DFT results

| Crystal | Method | Calculated electronic band gap [eV] | experiment |
|---|---|---|---|
| WZ indium phosphide | DD-PBE0 | 1.24 | InP (P63mc): band gap = 1.42 eV (nanostructure, 300 K, photoluminescence) |